Simulation summary

crystal	symmetry	case	expt.	functional	remark	result
SrTaP2O8	C2/m	-	-	HSE06 hybrid DFT	-	enthalpy of formation -2.6 eV per atom
tetragonal ordered AlP0.8As0.2	I-4, no. 82	at 2 GPa	-	HSE06 hybrid DFT	-	calculated E_g (direct) 2.639 eV
orthorhombic MoVTi2N2	Imm2, no. 44	-	-	PET-OMAD-S (machine-learned potential)	-	mean atomic volume 12 Å3/atom
tetragonal Cu4Si	I4/m, no. 87	-	-	HSE06 hybrid DFT	-	calculated E_gap 0.0 eV
rhombohedral MnS2	R-3m, no. 166	biaxial ε_∥ = +3.6%, (0001) plane	unstrained MnS2 (Pa-3): band gap = 2.0 eV (approximate value quoted from Zhou et al.)	r²SCAN+rVV10	-	calculated E_gap 0.2 eV
tetragonal Ga4V2Mg	I4/mmm, no. 139	-	-	r²SCAN+rVV10	-	mean atomic volume 15 Å3/atom
Ga4PSb3	Cmmm	-	-	HSE06 hybrid DFT	-	N(E) within ~0.2 eV of E_F 0.429 states/eV per atom
ZrIrNiSi2	I-4m2	on the lattice of ZrCoNiSi2	-	HISS	-	N(E) within ~0.2 eV of E_F 0.394 states/eV per atom
tetragonal HgAg2Se4	I4_1/a, no. 88	-	-	HSE12	-	m_e* 0.32 m_0
trigonal VTi2HfN4	P3m1, no. 156	-	-	r2SCAN meta-GGA	-	N(E) within ~0.2 eV of E_F 0.488 states/eV per atom
rhombohedral ordered Si0.5Ge0.1Sn0.4	R3m, no. 160	-	-	GFN1-xTB (tight binding)	-	arithmetic mean of the Voigt and Reuss shear moduli 23.86 GPa; VRH-averaged elastic modulus E 63.91 GPa; elastic tensor component C11 97.69 GPa; elastic tensor component C12 50.49 GPa; elastic tensor component C13 46.88 GPa; elastic tensor component C33 113.6 GPa
Pb3SnS4	R-3m	-	-	r2SCAN meta-GGA	without LO-TO splitting	ω_max(Γ) 237 cm⁻¹
hexagonal ZnSnSe2	P6_3mc, no. 186	-	-	SevenNet-0 (machine-learned potential)	doubtful: it includes the strain energy of another functional's geometry	enthalpy of formation -0.4 eV per atom
rhombohedral Pb3MgS3Se	R3m, no. 160	-	-	DFT (PBEsol)	-	bulk elastic modulus 62 GPa
cubic IrRuTiMg	F-43m, no. 216	biaxial ε_∥ = -2%, (111) plane	-	HSE06 hybrid DFT	without LO-TO splitting	ω_max(Γ) 373 cm⁻¹
Zn6TeS4Se	Cm	-	-	HSE06 hybrid DFT	-	calculated E_gap 2.9 eV
trigonal Zn4Cd2S3Se3	P3m1, no. 156	-	-	DFT-LDA	-	mean atomic volume 22 Å3/atom
orthorhombic ordered Mg0.5Cd0.5As2	F222, no. 22	periodic 1/1 multilayer	-	DFT (PBEsol)	-	reciprocal of the direction-averaged inverse hole effective mass 0.206 m_0; arithmetic mean of the Voigt and Reuss shear moduli 17.65 GPa; VRH-averaged elastic modulus E 46.58 GPa; frequency of the highest optical mode at Γ in the computed cell 271.0 cm⁻¹; VRH Poisson's ratio 0.320; v_L (polycrystal) 3.652 km/s
rhombohedral ZrSHCl	R3m, no. 160	-1.2% axial strain in the [1-100] direction	-	PET-OMat-S+D3(BJ) (machine-learned potential)	-	mean atomic volume 16 Å3/atom
hexagonal Cu3BaB2	P6/mmm, no. 191	-	-	HSE06 hybrid DFT	doubtful: it includes the strain energy of another functional's geometry	enthalpy of formation 0.4 eV per atom
Ba3Sc2O6	I4/mmm	-	-	evGW@r²SCAN	-	calculated E_gap 3.7 eV
orthorhombic AlGa6AsSb6	Imm2, no. 44	-1% axial strain in the [100] direction	-	DFT (PBEsol)	-	mean atomic volume 28 Å3/atom
tetragonal Pt3YP	P4mm, no. 99	-	-	HSEsol	-	mean atomic volume 17 Å3/atom
rhombohedral Ni2PdCo	R3m, no. 160	biaxial ε_∥ = +2.4%, (0001) plane	-	PET-OMat-S (machine-learned potential)	-	mean atomic volume 12 Å3/atom